DFT results

Crystal, Symmetry, System, Method, Remark, Result, experiment
ZnPoO3, #161, -, r2SCAN+D4, -, ρ 8.25 g/cm^3; formation energy ΔE_cp relative to the most competing phases 47 meV/atom, -
Ca(NH2)2, I41/amd, (112) surface, r2SCAN+rVV10, perhaps lowered by a distortion, surface formation energy 0.4 J/m^2, -
Cl–Si(O)–Si–Br dimer, -, -, PBE, -, ΔE(strain + steric) 1.03 eV per dimer; IE 5.60 eV, -
β-SrBr2, #225, -, r2SCAN, -, E_ST (hole) 0.70 eV; ε_STH − ε_VBM 2.34 eV; energy barrier for small-polaron hopping of holes 0.12 eV, -
ThNI, #129, -, HSE06, -, calculated energy band gap 3.7 eV, -
"GaAs doped to 10^16.1 cm⁻³ with beryllium, grown at 750 °C in 10^−1 bar of hydrogen with the anion chemical potential a fraction 0.2 of the way from the anion-poor to the anion-rich limit, and subsequently annealed at 400 °C", -, -, VASP (PBEsol), "in holes, at the solubility limit", log10 of the doping limit in cm⁻³ 20.33, -
"SnS (dopant: Na, doping density: 10^19.5/cm³, growth: 700 °C at anion share 1)", -, -, VASP (PBEsol with hybrid band edges), -, log₁₀ of the free-hole density n_h in cm⁻³ 19.93; acceptor binding energy 0.00140 eV; log₁₀ of the charge carried by compensating defects in e per cm³ 14.89; supersaturation (μ − μ_sat) -0.393 eV, -
Rh/Co2/Re1/Zn1 stack, -, -, Quantum ESPRESSO (ultrasoft), -, work function 4.85 eV; work of separation of the capping layer 5.95 J/m^2, -
ilmenite-type AgSbO3, -, -, r2SCAN, -, formation energy from the elements -1.1 eV per atom, -
Li4In2O5, Cmmm, -, HSE06, -, calculated lowest direct bandgap 4.04 eV, -
Ca2SbBr, Fm-3m, -, r2SCAN, -, calculated energy band gap 1.4 eV, -
Li2SrSnS4, I-42m, -, HSE06, -, calculated energy band gap 3.6 eV, "band gap 3.1 eV (powder, optical absorption edge)"
SiGe grown at 700 °C with 35% Ge and Ga doping of 10^20 cm⁻³, -, -, "HSE (25% exact exchange in Si, 33% in Ge) defect energies with mass action", -, log₁₀ of the free-hole density n_h in cm⁻³ 20.00; log₁₀ of the charge carried by compensating defects in e per cm³ 12.79; log10 of the solid solubility limit in atoms/cm³ 19.66; supersaturation (μ − μ_sat) 0.142 eV, -
PoOBr2, #12, -, r2SCAN+rVV10, -, formation energy from the elements -0.7 eV per atom, -
Ta3BS, Cmcm, -, r2SCAN+rVV10, -, formation energy from the elements -0.7 eV per atom, -
InGaSeS2, #36, -, HSE06+D3, -, atomic volume 22 A^3/atom, -
(001) LaRhGe surface, #59, -, r2SCAN+rVV10, -, vacuum work function 2.6 eV, -
ThPoO, #129, -, r2SCAN, -, net magnetic moment μ 0.0 μB per atom, -
NbCu4Al8, #139, -, r2SCAN, -, formation energy from the elements -0.2 eV per atom, -
Pt6Bi2P, #139, -, r2SCAN, -, formation energy from the elements -0.3 eV per atom, -
LaScSi, #129, -, r2SCAN, -, maximum on-site magnetic moment 0.45 μ_B; net magnetization 0.25 T; absolute spin polarisation at the Fermi level 18 %; energy of the lowest non-ferromagnetic order relative to the ferromagnetic state 23.9 meV per magnetic atom, -
"solid solution of 30 mol% WS2 in MoS2, Nb-doped at a level of 10^20.7 cm⁻³, grown under hydrogen (10^−4 bar, 1100 °C, anion share 0.88) and thermally annealed at 675 °C", -, -, our DFT code (r2SCAN), "hydrogen from H2 or its compound with the anion, whichever gives it the lower chemical potential; in holes, at the solubility limit", log10 of the doping limit in cm⁻³ 20.89, -
"Ge on Ga3InAs4 at −1% strain, cation first", -, -, PBEsol, -, absolute value of the barrier strain 0.601 %, -
LiYS2, R-3m, -, r2SCAN, -, formation energy from the elements -2.1 eV per atom, -
CsIn3Br4, #59, -, r2SCAN+rVV10, -, atomic volume 35 A^3/atom, -
Li2PtSi3, #166, -, r2SCAN, -, ρ 5.51 g/cm^3; atomisation energy per atom 4.15 eV per atom; N(E_F) 0.289 per eV per atom, -
(110) CsCl-type IrGa surface, -, -, PBE, -, vacuum work function 4.9 eV, -
spinel ZnCo2O4, -, -, r2SCAN+U, -, ρ 6.25 g/cm^3; formation energy ΔE_cp relative to the most competing phases -47 meV/atom, -
MnClF, Pmmn, -, r2SCAN+rVV10, -, formation energy from the elements -2.2 eV per atom, -
(112) DyMgSi surface, #62, -, r2SCAN, -, vacuum work function 3.6 eV, -
Ca2BiI, C2/c, -, r2SCAN+rVV10, -, ρ 5.00 g/cm^3; formation energy ΔE_cp relative to the most competing phases 8 meV/atom; atomisation energy per atom 3.48 eV per atom, -
(0001) CsPa3As4 surface, #166, another termination, PBE, -, surface formation energy 0.6 J/m^2, -